1. YP2 (space group No. 191): DFT-LDA heat of formation -0.85 eV per atom
2. NiAs-type PtSn, -0.75% biaxial strain in the (0001) plane: HSE06 hybrid DFT min. optical phonon freq. at Γ (imag. as negative) 82.14 cm^-1
3. TiZr2MoN4 (space group No. 156): HSEsol density of electronic states g(E) within roughly 0.2 eV on either side of the Fermi level 0.243 states/eV per atom, spin polarisation near the Fermi level -4.66 %, maximum spin magnetic moment on a single atom 0.447 Bohr magnetons
4. Ge3SSeTe (space group No. 8): WC calculated minimum direct band gap 0.340 eV
5. Ga4S4TeSe (space group Imm2): DFT (PBEsol) electron effective mass m* 0.41 m0
6. enargite-type copper thiophosphate: PET-MAD-S 1.6 (machine-learned potential) volume 17.2 Å³/atom; vs expt.: volume = 17.52 Å³/atom (diffraction)
7. Cu2ZnSnSeTe3 (space group Cm), +1% biaxial strain in the (001) plane: AM05 density of electronic states g(E) within roughly 0.2 eV on either side of the Fermi level 0.089 states/eV per atom
8. Rb2CdF2I2 (space group I4/mmm): r2SCAN+D3(BJ) (remark: doubtful) orientationally averaged effective hole mass (harmonic average) 1.553 m0
9. 10H-silicon carbide (space group No. 156), +1% biaxial strain in the (10-10) plane: r2SCAN meta-GGA volume 10.5 Å³/atom; vs expt.: unstrained SiC (P3m1): volume = 10.34 Å³/atom (diffraction)
10. Hg2GeTe4 (space group I-4): HSE06 hybrid DFT calculated minimum direct band gap 0.834 eV; vs expt.: band gap = 0.4 eV (polycrystal, Goldsmid-Sharp estimate from the measured Seebeck maximum)
11. FeMn4 (space group I4/m), at 12 GPa: HSE06 hybrid DFT volume 14.0 Å³/atom
12. Ba2MgV2O8 (space group R-3m): PET-OMat-S+D3(BJ) (machine-learned potential) min. optical phonon freq. at Γ (imag. as negative) -115.0 cm^-1